PBE+D2 predicts that graphite (C) (space group #194) (+1.2% isotropic strain within the (0001) plane) has a V/N of 8.7 Å3/atom. In the lab, unstrained C (P63/mmc) shows a volume of 8.82 Å³/atom (diffraction).
PBEsol predicts that AgAlS<sub>2</sub> (space group #156) has a unit-cell edge length a of 3.496 Å, a lattice parameter c of 6.757 Å, a volumetric mass density of 4.621 g/cm³, a mean nearest-neighbor separation of 2.398 Å, a distance from silver to the closest atom in its first coordination shell of 2.392 Å and a maximum first-shell bond length around silver of 2.649 Å. Experiment gives AgAlS2 (P3m1) a = 3.5, c = 6.84 Å (diffraction). Experiment gives AgAlS2 (chalcopyrite, I-42d) a density of 3.94 g/cm³.